{"compound": "BaAuZn2Ge", "space_group": "I4mm, No. 107", "method": "HSE06", "formation enthalpy [eV atom⁻¹]": -0.5}
{"compound": "FeCo4Zn2Sn", "space_group": "P4/mmm", "method": "LDA", "bulk elastic modulus [GPa]": 211}
{"compound": "D022 TaAl3", "method": "M06-SX", "calculated bandgap energy [eV]": 0.0, "experiment": "band gap 0 eV (metallic, no gap)"}
{"compound": "SrLaAgZn", "space_group": "Cm, No. 8", "method": "HSE06", "calculated bandgap energy [eV]": 0.0}
{"compound": "Co2NiCu", "space_group": "P4mm, No. 99", "method": "HSE06", "calculated bandgap energy [eV]": 0.0}
{"compound": "TiNb2Cu", "space_group": "P4mm, No. 99", "method": "LDA", "average DOS within approximately ±0.2 eV of the Fermi level [states/eV per atom]": 0.974, "avg. Fermi velocity v_F [10⁵ m/s]": 3.299}
{"compound": "rutile TiO2", "space_group": "P42/mnm", "method": "PBEsol", "cell volume per atom [Å³/atom]": 10, "experiment": "volume 10.38 Å³/atom (diffraction)"}
{"compound": "SnFeH", "space_group": "Pmma, No. 51", "method": "r2SCAN", "remark": "doubtful", "cell volume per atom [Å³/atom]": 13}